Simulation summary

Task: estimate the SevenNet-0 (machine-learned potential) result for tetragonal calcium peroxide (I4/mmm).
Answer: volume 13 Å³/atom

Q: What does SevenNet-0 (machine-learned potential) give for cubic FePd₇ (Fm3̄m)?
A: The longitudinal speed of sound in a polycrystal is 4.473 km/s, the transverse speed of sound in a polycrystal is 1.942 km/s and the elastic Debye temperature is 264.0 K.

Task: estimate the rev-vdW-DF2 result for trigonal TiSnS₂Se₂ (P3̄m1) (remark: doubtful: the gap is so narrow that the bands may be crossed or inverted).
Answer: computed smallest direct gap 0.217 eV

Task: estimate the Stillinger-Weber (force field) result for orthorhombic CdZn₄S₂Se₃ (Imm2).
Answer: lowest optical phonon at the zone centre (negative if imaginary) 62.87 cm⁻¹

Q: What does RPA@r²SCAN give for trigonal TaRe₂S₄Se₂ (P3m1)?
A: The formation energy is -0.5 eV/atom.

Q: What does r2SCAN give for rhombohedral potassium niobium oxide (R3m) (sheared by +2.25% between the [112̄0] and [11̄00] axes) (remark: doubtful)?
A: The hole mass (harmonic mean over directions) is 1.550 m_e.

Task: estimate the MACE-MPA-0 (machine-learned potential) result for MAX-phase Mo₂GaC.
Answer: formation energy -0.2 eV/atom

Task: estimate the BEEF-vdW result for monoclinic C₁₀H₆O₆ (C2/c) (at p = 3 GPa).
Answer: volume 9 Å³/atom
When C10H6O6 (C2/c) at ambient pressure is measured, the volume is 10.47 Å³/atom (296 K, diffraction).

Task: estimate the r2SCAN result for tetragonal TaTiCo₂ (P4/mmm) (uniaxial strain ε = -1.5% along [001]).
Answer: volume 13 Å³/atom

Task: estimate the r²SCAN+D3(BJ) result for W3ZrS8 (P-6m2) (on the lattice of W3VS8).
Answer: density of states within about 0.4 eV of the Fermi level 0.125 states/eV per atom

Task: estimate the PET-OMat-S (machine-learned potential) result for hexagonal Nb₄InAlC₂ (P6̄m2).
Answer: elastic constant C44 113.7 GPa, Poisson's ratio (Hill average) 0.239, longitudinal speed of sound in a polycrystal 6.281 km/s, transverse speed of sound in a polycrystal 3.680 km/s and elastic Debye temperature 487.6 K

Task: estimate the HSE06 result for orthorhombic Fr₃KBr₄ (Cmmm) (uniaxial strain ε = -3% along [010]) (remark: doubtful).
Answer: hole mass (harmonic mean over directions) 1.152 m_e